First-principles data

Q: What does DFT-HSE06 give for tetragonal lithium zinc thiophosphate (LiZnPS4) [I-4]?
A: The theoretical band gap is 3.70 eV.
In the lab, it shows a band gap of 3.38 eV (powder, optical gap).

Task: estimate the r²SCAN+rVV10 result for BaMgS2 [Cmc21].
Answer: theoretical band gap 2.72 eV

Task: estimate the DFT-HSE06 result for Ba3NbAs3O [Pnma].
Answer: theoretical band gap 1.60 eV

Task: estimate the DFT-r2SCAN result for Ca3Pb [Pm-3m].
Answer: theoretical band gap 0.00 eV

Q: What does HSE06+D3 give for InGaTe2 [Pm]?
A: The theoretical band gap is 0.81 eV.

Task: estimate the DFT-r2SCAN result for hexagonal mercury niobium sulfide Hg4Nb3S6 [P-62m].
Answer: theoretical band gap 0.00 eV

Task: estimate the DFT-HSE06 result for rhombohedral sodium lead oxide Na2Pb2O3 [R3c].
Answer: theoretical band gap 3.01 eV

Task: estimate the DFT-HSE06 result for triclinic potassium sodium lutetium fluoride KNaLuF5 [P-1].
Answer: theoretical band gap 8.70 eV